Simulation summary

Calculations on ScInN2 in Amm2 with PBEsol yield a hole mass (harmonic mean over directions) of 0.664 m_e.

Calculations on B20 RuSi (under biaxial strain of +1.2% in the (001) plane) with HSE06@PBE (remark: doubtful: the step to a band edge, which was taken from another method's bands, may not hold here) yield a calculated band gap of 0.21 eV. When unstrained RuSi (P213) is measured, the band gap is 0.26 eV (electrical transport).

With MS2, we obtain for LaLiP2Pb in Pmmm (remark: doubtful: it includes the strain energy of another functional's geometry) a formation energy of -0.73 eV/atom.

With HSE06, we obtain for Al4Se3S in P3m1 (-0.5% biaxial strain in the (0001) plane) a calculated smallest direct gap of 3.195 eV.

With r²SCAN, we obtain for Br2ClIn3 in P-6m2 a hole mass (harmonic mean over directions) of 0.296 m_e.

Calculations on TaN in P63/mmc (-1% biaxial strain in the (11-20) plane) with PBEsol yield a density of states within about 0.2 eV of the Fermi level of 0.167 states/eV per atom and a mean Fermi velocity of 4.328 10⁵ m/s.

With PET-OMat-S (machine-learned potential), we obtain for Ta5VC2N4 in Cm a volume of 11.4 Å³/atom.

With PBE, we obtain for CMoNTi3 in Imm2 (uniaxially strained by +3% along [010]) a density of states within about 0.2 eV of the Fermi level of 0.471 states/eV per atom, an energy relative to the unstrained cell of 10.75 meV/atom and a uniaxial stress, positive in tension of 8.650 GPa.

Calculations on O6SnSr2Ti in Fm-3m with PBE yield a density of 5.566 g/cm³, a mean distance to the nearest neighbour of 2.151 Å, a lattice constant a of 8.054 Å and a mean distance from the Sr site to its 12 nearest neighbours of 2.848 Å.

Calculations on Hf2MoO8Zr in Amm2 with TPSS yield an electron effective mass of 1.15 m_e.

With PBE, we obtain for O2SW in P4/mmm a volume of 17.4 Å³/atom.

With SevenNet-0 (machine-learned potential), we obtain for paraelectric LiNbO3 in R-3c (under biaxial strain of +1% in the (0001) plane) an energy relative to the unstrained cell of 1.550 meV/atom and a mean in-plane stress, positive in tension of 2.194 GPa.